Calculated properties

AM05 predicts that fcc Ca (space group Fm3̄m) (-1% isotropic strain within the (111) plane) has a theoretical E_g of 0.00 eV. Experiment gives unstrained Ca (Fm-3m) a band gap of 0 eV (a metal, no gap).